With HSE06@PBE, we obtain for wurtzite zinc(II) oxide (+1.2% biaxial strain in the (0001) plane) a calculated minimum direct energy gap of 2.565 eV. As measured, unstrained ZnO (P63mc) has a band gap of 3.34 eV.
With DFT-HSE06, we obtain for SnSi3 [P3m1] (+2% biaxial strain in the (0001) plane) a calculated minimum direct energy gap of 0.490 eV.
With B3PW91, we obtain for zinc-blende boron nitride (at 16 GPa) a calculated minimum direct energy gap of 11.04 eV. In experiments on BN (hexagonal (h-BN), P63/mmc), the smallest direct gap is 6.4 eV (film, 300 K, photocurrent spectroscopy).
With GW (G0W0@PBE), we obtain for 2H-SnS2 [P-3m1] (+0.5% biaxial strain in the (0001) plane) a calculated minimum direct energy gap of 2.278 eV. Experiment gives unstrained SnS2 (CdI2 type, P-3m1) a smallest direct gap of 2.88 eV (single crystal, forbidden direct transitions, optical absorption).
With HSE06@PBE, we obtain for zinc-blende beryllium selenide [F-43m, #216] (at 6 GPa) a calculated minimum direct energy gap of 5.959 eV. As measured, BeSe (zincblende, F-43m) at ambient pressure has a smallest direct gap of 5.5 eV (direct gap at zone centre).
With PBEsol0, we obtain for rock-salt BaS [Fm-3m] (at 6 GPa) a calculated minimum direct energy gap of 3.513 eV. Measurements on BaS (NaCl type, Fm-3m) at ambient pressure find a smallest direct gap of 3.94 eV (single crystal, 2 K, direct gap at X point).
With WC, we obtain for wurtzite indium(III) phosphide a calculated minimum direct energy gap of 0.602 eV. In experiments on InP (P63mc), the band gap is 1.42 eV (nanostructure, 300 K, photoluminescence).
With GW (G0W0@PBEsol), we obtain for GaAl2P2As [P3m1] (+3% biaxial strain in the (0001) plane, other dimensions held) a calculated minimum direct energy gap of 1.873 eV.